r2SCAN predicts that β-FeB (space group Pnma) has a slope of ln(magnetic moment) vs. ln(volume) of 1.43 and an inverse volume compressibility of 236 GPa. In experiments on FeB (Pnma), the bulk modulus is 248 GPa (powder, X-ray diffraction in a diamond anvil cell to 24 GPa).